Computed values

compound  symmetry  system  functional  computed band gap [eV]  experimental value
orthorhombic NaSc(SeO3)2  Pnma  r²SCAN-relaxed geometry  HSE06 with spin-orbit coupling  5.4  optical gap 5.5 eV (298 K, UV-vis diffuse reflectance)
Ce15B8N25  R-3c  -  DFT (PBEsol)  0.0  -
orthorhombic YTiO3  -  -  rev-vdW-DF2  0.0  band gap 1.0 eV (perovskite, Mott insulator)
monoclinic OsO4  C2/c  -  RPBE  3.7  -
wurtz-stannite AgCd2GaS4  -  -  PBE0  2.9  band gap 2.28 eV (single crystal, 297 K, optical absorption edge)
monoclinic Li2In2GeSe6  Cc  -  HSEsol  2.1  band gap 2.3 eV (powder)
hexagonal Fe2(SeO3)3  P6_3/m  -  revPBE  1.2  -
Ru2TiGe  Fm-3m  -  r2SCAN-L  0.0  -
rhombohedral B6P  R-3m  r²SCAN-relaxed geometry  QSGW  3.7  band gap 3.3 eV (boron carbide type, 300 K, indirect, E perpendicular to c, optical absorption)
cubic TiBr4  -  -  hybrid DFT (HSE06)  4.1  -
rock-salt KBr  Fm-3m  -  r2SCAN+D3  5.2  optical gap 6.7 eV (lowest absorption peak)
Pd(IO3)2  Pbca  -  PBE0  3.9  -